First-principles data

Formula & Symmetry & System & Functional & Remark & Result & experiment \\
\hline
Al4InSb5 & I-4 & - & DFT (r2SCAN) & - & density 4.53 g/cm3; signed distance to the hull of all other phases (positive above) 1 meV atom⁻¹; cohesive energy 3.21 eV per atom & - \\
CrErF6 & P312 & - & r2SCAN+U & - & modulus of rigidity (G) 31 GPa; modulus of elasticity in tension 78 GPa & - \\
MgB9N & R-3m & interstitial Ag & a hydrogen-like model (on r2SCAN's band mass) & a hydrogen-like estimate & donor transition level below the conduction band minimum 0.03 eV; energy separation between the deepest defect level and the nearest band edge 0.03 eV & - \\
SbAs3Te6 & P21/m & - & r2SCAN+rVV10 & - & heat of formation -0.03 eV per atom & - \\
Sn3ZnZr5 & P63/mcm & - & DFT (r2SCAN) & - & volume per atom 21.3 Å³ per atom & - \\
NiCo3Si8 & Pm-3m & - & DFT (r2SCAN) & - & density 5.06 g/cm3; signed distance to the hull of all other phases (positive above) -10 meV atom⁻¹; cohesive energy 5.10 eV per atom; DOS at the Fermi level 0.26 per eV per atom & - \\
spinel Sc2MgSe4 & Fd-3m & - & DD-r2SCANH with spin-orbit coupling & - & calculated energy band gap 2.26 eV & optical gap 2.3 eV (a weak edge, below a stronger one near 2.8 eV, at 295 K, from a Tauc plot of absorption, on a powder) \\
Sr3CdGa8Se16O48 & P1 & - & hybrid DFT (HSE06) & - & magnetic moment 0.00 μ_B/atom & - \\
Ca2PN3 & Cmce & - & DFT (r2SCAN) & - & calculated direct band gap 3.12 eV & - \\
WCdSr2O6(10-1) & P21/c & - & r2SCAN+rVV10 & perhaps lowered by a distortion & surface energy 1.23 J m-2 & - \\
Tl2SeO4 & Pnma & - & DFT (r2SCAN) & - & heat of formation -0.91 eV per atom & formation enthalpy -151 kcal/mol (298 K) \\
Bi2SrK & C2/m & - & DFT (r2SCAN) & - & modulus of rigidity (G) 6 GPa; modulus of elasticity in tension 16 GPa & - \\
ferropseudobrookite (Ti2FeO5) & - & (110) face, on: cation, u: Ti 0 & r2SCAN+U with 0 eV on Ti & - & NH3 adsorption energy at a metal or metalloid cation site -1.06 eV & - \\
Al8Mn4Nd(100) & I4/mmm & - & DFT (r2SCAN) & on the Al side of (100), next to Mn & r²SCAN barrier height ΔE‡ for dissociating adsorbed NH3 1.12 eV; dissociative adsorption barrier of gas-phase NH3 (r2SCAN) 0.17 eV; E_TS for NH3 dissociation in r2SCAN 0.166 eV & - \\
Fe2Ge3O8 & C2/m & - & r2SCAN+U & - & largest local moment 3.37 Bohr magnetons; μ_0M 0.00 T; E(lowest non-FM order) − E(FM) -2 meV per magnetic atom & - \\
Sc2O & I41/amd & (100) surface & DFT (r2SCAN) & - & surface energy 1.29 J m-2 & - \\